Computed values

With Stillinger-Weber (force field), we obtain for Hg$_{6}$S$_{3}$SeTe$_{2}$ (P3m1) a min. optical phonon freq. at Γ (imag. as negative) of 21.08 cm^-1.

Calculations on Ti2Ga (P63/mmc) (at 7.5 GPa) with DFT-LDA yield a volume per atom of 14.3 Å³ per atom. In experiments on Ti2Ga (P63/mmc) at ambient pressure, the volume is 16.15 Å³/atom (diffraction).

With PBEsol+D3(BJ), we obtain for HgZn$_{3}$Se$_{2}$Te$_{2}$ (P3m1) (+1.5% biaxial strain in the (0001) plane) a volume per atom of 27.1 Å³ per atom.

Calculations on MgYAuPb (F$\bar{4}$3m) with MS2 yield a computed band gap of 0.00 eV.

Calculations on PdIn$_{3}$ (Immm) with GGA-PBEsol yield a volume per atom of 22.2 Å³ per atom.

Calculations on NiPS4 (C2/m) with rVV10 yield a crystal density of 3.094 g/cm^3, an average nearest-neighbour interatomic distance of 2.109 Å, an a-axis lattice constant of 10.81 Å, a lattice constant b of 7.325 Å, a c lattice constant of 5.908 Å and a conventional unit-cell parameter β of 90.66 deg.

Calculations on Mg$_{6}$Zn$_{2}$CN (P4/mmm) (+1.6% biaxial strain in the (100) plane) with r2SCAN meta-GGA yield a density of electronic states g(E) within roughly 0.2 eV on either side of the Fermi level of 0.320 states/eV per atom.

With r2SCAN meta-GGA, we obtain for NiAs-type CrSe (P63/mmc) (remark: not the ground state) a density of electronic states g(E) within roughly 0.2 eV on either side of the Fermi level of 0.341 states/eV per atom, a mean carrier speed at the Fermi energy of 3.470 10⁵ m/s, a spin polarization near the Fermi level of 98.19 % and a maximum local spin moment of 3.889 μ_B. In the lab, it shows an ordered moment of 2.9 μB (powder, for Cr, in the basal plane, neutron diffraction).

With MACE-MPA-0 (machine-learned potential), we obtain for MnFe (P4/mmm) (+0.8% uniaxial strain along [001]) (remark: without LO-TO splitting) a maximum zone-center phonon frequency (no LO-TO splitting) of 134 cm^-1.

With PET-MAD-S 1.6 (machine-learned potential), we obtain for SnSi$_{9}$ (I$\bar{4}$m2) (+1% uniaxial strain along [001], other dimensions held) (remark: without LO-TO splitting) a maximum zone-center phonon frequency (no LO-TO splitting) of 493 cm^-1.

With GGA-PBE, we obtain for a sheet of TaWS4 (+3% uniaxial strain along a shortest lattice vector) a lateral strain ε$_{lat}$ (in-plane) of -0.792 %.

Calculations on NaLiCl$_{2}$ (P4/mmm) with GGA-PBE yield a computed band gap of 5.43 eV.

With GGA-PBEsol, we obtain for TiTaCo$_{6}$ (P4/mmm) (+3.38% shear strain between [110] and [001]) a density of electronic states g(E) within roughly 0.2 eV on either side of the Fermi level of 1.080 states/eV per atom.

With GGA-PBEsol, we obtain for Ta$_{3}$Nb$_{3}$AsP$_{5}$ (Cm) (-3.6% uniaxial strain along [001]) a volume per atom of 15.6 Å³ per atom.

Calculations on BiSb (P6$_{3}$mc) with GGA-PBEsol yield a crystal density of 6.894 g/cm^3, an average nearest-neighbour interatomic distance of 2.978 Å, an a-axis lattice constant of 5.293 Å, a c lattice constant of 6.568 Å and a min. NN distance for Bi of 2.978 Å. Measurements on BiSb (R-3m) find a density of 8.392 g/cm³ (284.15 K, specific gravity of Bi-Sb alloy).

With GGA-PBE, we obtain for Mg$_{4}$CuBi$_{2}$Sb$_{3}$ (Pm) a formation energy per atom of -0.06 eV atom⁻¹.

Calculations on RuMoCN (P$\bar{6}$m2) (at 4 GPa) with GGA-PBEsol yield an a-axis lattice constant of 2.854 Å, a c lattice constant of 11.06 Å, a crystal density of 9.489 g/cm^3, an average nearest-neighbour interatomic distance of 2.125 Å, a shortest N–X distance (X in the first shell) of 2.111 Å and a longest N bond length in the first coordination shell of 2.202 Å.

Calculations on MnFe$_{2}$Co$_{2}$Ni$_{7}$ (Pmmm) with GGA-PBE yield an a-axis lattice constant of 3.531 Å, a lattice constant b of 3.591 Å, a c lattice constant of 10.59 Å, a crystal density of 8.602 g/cm^3, an average nearest-neighbour interatomic distance of 2.479 Å and a shortest Fe–X distance (X in the first shell) of 2.446 Å.

Calculations on La$_{2}$ZnSnO$_{6}$ (R$\bar{3}$) with GGA-PBEsol yield a formation energy per atom of -2.60 eV atom⁻¹.

With MACE-MPA-0 (machine-learned potential), we obtain for ScIn2AlO6 (R3) a volume per atom of 11.6 Å³ per atom.

With PET-OMat-S (machine-learned potential), we obtain for Zr$_{5}$C$_{3}$Si$_{2}$ (R$\bar{3}$m) a second-order elastic constant C$_{44}$ of 107.8 GPa.

With r2SCAN+rVV10, we obtain for RuCoNiPdSi$_{8}$ (R3m) a density of electronic states g(E) within roughly 0.4 eV on either side of the Fermi level of 0.257 states/eV per atom.

With GGA-PBE, we obtain for SnGe$_{3}$O$_{8}$ (Cmmm) (-4.5% uniaxial strain along [001]) a longest Sn bond length in the first coordination shell of 2.108 Å and an average strain perpendicular to the loading direction of 1.758 %.

With r2SCAN meta-GGA, we obtain for CuGaTi$_{2}$O$_{6}$ (P4/mmm) a magnetization M of 0.03 Bohr magnetons per atom.

With GGA-PBEsol, we obtain for CdHgTe$_{2}$ (P3m1) (+1% biaxial strain in the (0001) plane) a strain energy of 1.442 meV per atom and an avg. in-plane stress (+ = tension) of 0.724 GPa.

With vdW-DF-C09, we obtain for KRbMn$_{2}$O$_{3}$ (R$\bar{3}$m) (remark: not the ground state) a magnetization M of 1.11 Bohr magnetons per atom.

With GGA-PBEsol, we obtain for Mn$_{5}$FeSn$_{2}$ (Amm2) (-2% uniaxial strain along [010]) an a-axis lattice constant of 4.234 Å, a lattice constant b of 5.261 Å, a c lattice constant of 9.363 Å, a crystal density of 9.042 g/cm^3, an average nearest-neighbour interatomic distance of 2.465 Å and a shortest Sn–X distance (X in the first shell) of 2.637 Å.

With DFT-LDA, we obtain for KLi$_{2}$BN$_{2}$ (I4/mmm) (+1% biaxial strain in the (110) plane) a computed minimum direct band gap of 3.796 eV.

Calculations on Rb$_{2}$BiNbO$_{6}$ (Fm$\bar{3}$m) with r2SCAN meta-GGA yield a Voigt–Reuss–Hill shear modulus of 107.0 GPa, a Young's modulus (Voigt–Reuss–Hill average) of 258.8 GPa, a second-order elastic constant C$_{11}$ of 325.3 GPa, a second-order elastic constant C$_{12}$ of 60.32 GPa, a second-order elastic constant C$_{44}$ of 92.69 GPa and a polycrystalline Poisson's ratio ν (Hill average) of 0.210.

Calculations on NaHZnP2O7 (P-1) with GGA-PBE yield a computed band gap of 4.47 eV.

With PET-OMat-S (machine-learned potential), we obtain for Pb$_{2}$MgS$_{2}$Se (P$\bar{3}$m1) a K$_{0}$ of 54 GPa.

Calculations on vacancy-ordered double perovskite Cs$_{2}$HfI$_{6}$ with RPBE yield a volume per atom of 56.4 Å³ per atom. In experiments on it, the volume is 43.46 Å³/atom (diffraction).